Calculated properties

sodium copper antimonide NaCuSb in P63/mmc
functional: r²SCAN
energy of formation: -0.18 eV per atom

RaReO3 in Pm-3m
functional: r²SCAN
net moment: 0.00 μB per atom

ScTeI in R3m
functional: r²SCAN+rVV10
density: 4.91 g/cm³
energy above competing phases: 31 meV/atom
cohesive energy: 4.13 eV/atom

aluminum metaborate in P-31m
functional: r²SCAN+rVV10
energy of formation: -2.60 eV per atom

intermetallic Na3Ga2Bi3 in Cmcm
functional: r²SCAN+rVV10
net moment: 0.00 μB per atom

alpha-gadolinium sesquisulfide
functional: r²SCAN+rVV10
largest atomic moment: 6.99 μB
magnetisation: 0.00 T
lead of parallel spins over the best other order: -3 meV per magnetic atom

Li2AlRhO4 in C2/m
functional: r²SCAN
density: 4.95 g/cm³
energy above competing phases: 7 meV/atom
cohesive energy: 5.13 eV/atom

H5O2I in Cm
functional: r²SCAN+rVV10
density: 2.65 g/cm³
cohesive energy: 3.20 eV/atom

Li2CrN2 in P21/c
functional: r²SCAN
net moment: 0.00 μB per atom

intermetallic Li2IrIn in F-43m
functional: GGA-PBE
volume: 15.7 Å³ per atom
measured: Li2IrIn (Fm-3m): volume = 17.01 Å³/atom (diffraction)

Tl3BS3 in C2/c
functional: r²SCAN, on the structure from r²SCAN
electronic permittivity in r2SCAN: 6.56

barium phosphide Ba3P14 in C2
functional: HSE
calculated band gap: 2.13 eV